Computed values

r2SCAN run on Ac4IrCSeI [P3m1] finished: bulk modulus = 48 GPa
r2SCAN+rVV10 run on BeNH (beryllium imide) [#129] finished: bulk modulus = 58 GPa
r2SCAN run on LaInN2 [#166] finished: bulk modulus = 146 GPa
r2SCAN+rVV10 run on FeAlO2(OH)2 [#31] finished: bulk modulus = 108 GPa
r2SCAN run on delta′-dititanium nitride finished: bulk modulus = 193 GPa
r2SCAN+rVV10 run on In4Bi3Sb [#99] finished: bulk modulus = 36 GPa
r2SCAN run on K3Sr2P [#129] finished: bulk modulus = 8 GPa
r2SCAN run on YB4 (yttrium tetraboride) [#127] finished: bulk modulus = 184 GPa [lab value: bulk modulus = 185 GPa (powder, high-pressure X-ray diffraction)]
r2SCAN run on MnFe2Ge2 [#51] finished: bulk modulus = 111 GPa
r2SCAN+rVV10 run on AsSe (arsenic monoselenide) [#14] finished: bulk modulus = 18 GPa
r2SCAN run on Hf(CN2)2 (hafnium carbodiimide) [#60] finished: bulk modulus = 57 GPa
r2SCAN run on Lu3TaNb2O12 [#15] finished: bulk modulus = 167 GPa
r2SCAN run on BaAgTiSbO6 [#216] finished: bulk modulus = 183 GPa
r2SCAN run on Lu2Sc2SiBiTe2 [C2/m] finished: bulk modulus = 65 GPa
r2SCAN run on CoTiN2 [#122] finished: bulk modulus = 167 GPa
r2SCAN run on CaMn2Nb3O9 [#158] finished: bulk modulus = 186 GPa
r2SCAN run on B20 ruthenium monosilicide finished: bulk modulus = 222 GPa
r2SCAN+rVV10 run on MgGa2Te2Se2 [#5] finished: bulk modulus = 36 GPa
r2SCAN run on ScSeS [#2] finished: bulk modulus = 57 GPa
r2SCAN+U run on BeCrB3O7 [#160] finished: bulk modulus = 227 GPa
r2SCAN run on YSbO4 [#2] finished: bulk modulus = 160 GPa
r2SCAN run on Li4ReO5 [#87] finished: bulk modulus = 88 GPa
r2SCAN run on MgB2O4 (magnesium metaborate) [#82] finished: bulk modulus = 179 GPa
r2SCAN run on CaTiO3 [R3c] finished: bulk modulus = 150 GPa [lab value: CaTiO3 (orthorhombic perovskite, Pnma): bulk modulus = 170.9 GPa (single crystal, single-crystal XRD equation of state)]